formula	symmetry	case	method	magnetic moment per atom [μ_B/atom]	observed
V2Sn3Se10	P-3m1	-	r²SCAN+D3(BJ)	0.14	-
Fe6Ga2N	Fm-3m	-	revTPSS	1.28	-
Ta2W3Co4	P-3m1	on the lattice of Ta2W3Mo4	r²SCAN	0.88	-
Ru4Fe2NiAl7	C2/m	-	HSE	0.26	-
CaYFe2O5	P4/mmm	fixed BaYFe2O5 cell	r²SCAN	0.98	-
Ru3CoPtNi	P4mm	fixed Fe3CoPtNi cell	DFT-LDA	0.18	-
Co3Pd4Ni	Pmm2	[010] axis strained uniaxially by -1%	GGA-PBEsol	0.99	-
Fe5B2Si	I4/mcm	-	r²SCAN	1.34	saturation moment per atom = 1.133 μB (tetragonal Cr5B3 type, ceramic, 5 K, SQUID magnetometry)